MoPt<sub>6</sub>Ni<sub>5</sub>(001) surface in #71, thickness t = 5.7 Å | r²SCAN (remark: doubtful) | work function: 5.06 eV
ordered Ge<sub>0.125</sub>Si<sub>0.875</sub> in #121, silicon-site antimony (site 2 of 3), site fraction 1/28 | LDA (remark: doubtful: it includes the strain energy of another functional's geometry) | substitution energy: 0.92 eV
NiAuSn<sub>2</sub>(100) surface in #59, thickness t = 5.8 Å | LDA | work function: 4.61 eV
GaAl2Sb3 in Cc, (010) surface, 13.0 Å film | r2SCAN+D4 (remark: doubtful: it includes the strain energy of another functional's geometry) | surface energy: 0.70 J/m2
Ni2V2O7 in C2/m | GGA-PBEsol | volume: 11.4 Å³/atom; vs experimental value: Ni2V2O7 (P21/c): volume = 11.33 Å³/atom (diffraction)
Y2CuGa in Fm-3m | SevenNet-0 (machine-learned potential) (remark: without LO-TO splitting) | highest zone-center phonon frequency: 131 cm-1
RuSn<sub>8</sub> in #189 | r2SCAN+SOC | formation energy: 0.09 eV/atom
cubic niobium-three-tin | N12 | density of states within about 0.4 eV of the Fermi level: 1.176 states/eV per atom
Ta3W12Mo in C2/m, Bi substituting for W (site 5 of 6), 1 in 36 | r²SCAN | lattice constant a: 7.828 Å | lattice constant b: 4.521 Å | lattice constant c: 15.01 Å | mean distance from the doped site to its 8 nearest neighbours: 2.857 Å | change in volume per atom: 0.971 %
WMoS3Se in Imm2, neutral S vacancy (site 3 of 3), 24-atom cell, from the pure elements | r2SCAN+D3(BJ)-ATM | formation energy: 3.46 eV
La<sub>3</sub>MnGaSe<sub>7</sub> in #173, selenium-site phosphorus (site 2 of 3), site fraction 1/28 | r2SCAN+rVV10 (remark: not the ground state) | calculated widest gap near the Fermi level: 1.273 eV | calculated gap between filled and empty levels: 0.000 eV
AgTeF6 in Fm-3m, neutral F vacancy, 32-atom cell, from the pure elements | GGA-PBEsol | formation energy: 1.98 eV